{"formula": "monoclinic Al1 Ga4 In3 Sb8", "sg": "Pm", "xc": "PET-OMat-S (machine-learned potential)", "ΔE_f [eV atom⁻¹]": -0.1}
{"formula": "B3 AgBr", "xc": "PBEsol+D3(BJ)", "volume [Å3/atom]": 28, "observed": "AgBr (Fm-3m): volume = 24.07 Å³/atom (diffraction)"}
{"formula": "cubic Ca2 O6 Sn1 Zr1", "sg": "Fm-3m", "xc": "GGA-PBEsol", "remark": "without LO-TO splitting", "maximum zone-center phonon frequency (no LO-TO splitting) [cm⁻¹]": 866}
{"formula": "orthorhombic C1 Ge3 Si3 Sn1", "sg": "Amm2", "xc": "GGA-PBEsol", "unit-cell parameter a [Å]": 3.652, "unit-cell parameter b [Å]": 8.222, "c-axis length [Å]": 9.798, "density [g cm⁻³]": 4.886, "average distance from each atom to its closest neighbor [Å]": 2.228, "shortest Ge–neighbor distance in the first coordination shell [Å]": 2.391}
{"formula": "Pb2FeCoO6", "sg": "Fm-3m", "xc": "DFT-LDA", "volume [Å3/atom]": 11}
{"formula": "CsCl-type NiMn", "case": "+1% biaxial strain parallel to (001)", "xc": "MEAM (force field)", "remark": "without LO-TO splitting", "maximum zone-center phonon frequency (no LO-TO splitting) [cm⁻¹]": 317}
{"formula": "cubic Hf1 O6 Sr2 Ti1", "sg": "Fm-3m", "xc": "GGA-PBEsol", "ΔE_f [eV atom⁻¹]": -3.4}
{"formula": "CsCl-type RbCl", "case": "uniaxial strain ∥ [110]: +2.4%", "xc": "SevenNet-l3i5 (machine-learned potential)", "strain-induced change in total energy [meV per atom]": 0.914, "uniaxial tensile stress (negative in compression) [GPa]": 0.373}